Simulation summary

| compound | symmetry | system | method | remark | result | measured |
|---|---|---|---|---|---|---|
| tetragonal ordered CdS0.5Se0.5 | P4/mmm, #123 | - | rVV10 | - | compression modulus 67 GPa | - |
| rhombohedral HfSi5N8 | R-3m, #166 | at the lattice parameters of GeSi5N8 | DFT (PBEsol) | - | m_e* 0.43 mₑ | - |
| tetragonal cadmium tin zinc oxide (CdSn2ZnO4) | P4mm, #99 | - | PBE+D3(BJ) | - | m_e* 0.46 mₑ | - |
| triclinic Li4TeO5 | P-1, #2 | -4.5% (010) biaxial strain | PBE0@PBE | - | calculated direct band gap 5.739 eV | - |
| monoclinic ruthenium palladium nickel germanide (RuPdNi2Ge4) | Pm, #6 | - | MACE-MPA-0 (machine-learned potential) | - | compression modulus 127 GPa | - |
| trigonal BaSi2 | P-3m1, #164 | - | r2SCAN meta-GGA | - | average volume per atom 26 Å³/atom | volume = 25.20 Å³/atom (diffraction) |
| cubic zinc oxide (ZnO) | F-43m, #216 | ε_[111] = -3%, uniaxial | PET-OMat-S (machine-learned potential) | - | E_strain 5.582 meV/atom; uniaxial normal stress (compression negative) -4.729 GPa | - |
| orthorhombic niobium titanium silicide (NbTi3Si4) | Pmmm, #47 | - | DFT (PBE) | - | electronic density of states near the Fermi level (within about 0.2 eV) 0.577 states/eV per atom | - |
| tetragonal yttrium tantalum oxide (YTaO4) | P-4m2, #115 | - | DFT (PBEsol) | - | m_h* (harmonic average over directions) 1.369 mₑ | - |
| chalcopyrite LiInSe2 | I-42d | - | MACE-MPA-0 (machine-learned potential) | without LO-TO splitting | highest-frequency Γ mode without LO–TO splitting 333 cm-1 | - |
| tetragonal tungsten oxide (WO3) | P4/nmm, #129 | - | DFT (PBE) | - | lattice parameter a 5.366 Å; c-axis length 3.984 Å; density ρ 6.712 g cm⁻³; mean nearest-neighbour distance 1.841 Å; maximum distance from W to its first-shell neighbors 1.914 Å | a = 5.25, c = 3.915 Å (tetragonal, above 700 °C); WO3 (P21/c): density = 7.16 g/cm³ |
| Ta6O13 | C2/m | +2.4% biaxial strain in the (001) plane | DFT (PBE) | doubtful | E_strain 18.28 meV/atom | - |